Computed values

formula & symmetry & system & method & remark & result & experiment \\
\hline
(0001)-oriented 2H-TaSe₂ surface & P6₃/mmc & slab: large & BEEF-vdW, on RPBE's structures & - & adsorption energy of OOH by BEEF-vdW 4.26 eV & - \\
CoTc₃Ti₃ & Cmcm & - & r²SCAN & - & formation energy -0.45 eV/atom & - \\
Tl4TiO4 & I-4 & (312) surface & r2SCAN+rVV10 & perhaps lowered by a distortion & surface energy 0.42 J/m2 & - \\
Rh₂KAs₂ & I4/mmm & - & r²SCAN & - & density 6.11 g/cm³; energy above competing phases -123 meV/atom; cohesive energy 4.20 eV/atom; states at Fermi level 0.29 per eV per atom & - \\
LaBO3 & R-3c & - & r²SCAN & - & density 4.69 g/cm³; energy above competing phases 67 meV/atom; cohesive energy 7.00 eV/atom & LaBO3 (high-temperature monoclinic, P21/m): density 5.12 g/cm³ (X-ray density) \\
LiSr4B3N6 & Im-3m & - & HSE & - & formation energy -1.12 eV/atom & - \\
FeNi₂₃Zn₆O₃₀ & Cm & - & r2SCAN+U & - & bulk modulus 207 GPa & - \\
Pb4ZrTiO12 & Cmmm & (100) surface & r2SCAN+rVV10 & - & semilocal ionisation energy 7.66 eV; semilocal electron affinity 6.39 eV & - \\
ZnSO₄·H₂O & C2/c & - & r²SCAN & - & hole self-trapping energy 0.78 eV; depth of the self-trapped hole's level 2.21 eV & - \\
NbTaS₃ & Cm & - & r²SCAN & - & density 6.65 g/cm³; energy above competing phases 58 meV/atom; cohesive energy 5.90 eV/atom & - \\
half-Heusler SnPtZr & - & - & HSE & - & computed band gap 1.32 eV & - \\
double perovskite NbScSr₂O₆ & P2₁/c & - & HSE & - & formation energy -3.24 eV/atom & - \\
Sc₂CoBiCaI₄ & R3m & - & r2SCAN+rVV10 & - & volume 31.8 Å³/atom & - \\
LuLaO₃ & Pnma & - & HSE & - & computed least direct gap 6.34 eV & optical gap 5.6 eV (at an unstated temperature, on a single crystal) \\
CoGeTeO₆ & P-42₁m & - & r2SCAN+U & - & largest atomic moment 2.58 μB; size of the spin polarisation at Fermi level 0.00 %; lead of parallel spins over the best other order -7.7 meV per magnetic atom & - \\
Ir₃Pd₂Te₉ & Cmcm & - & r²SCAN & - & volume 24.7 Å³/atom & - \\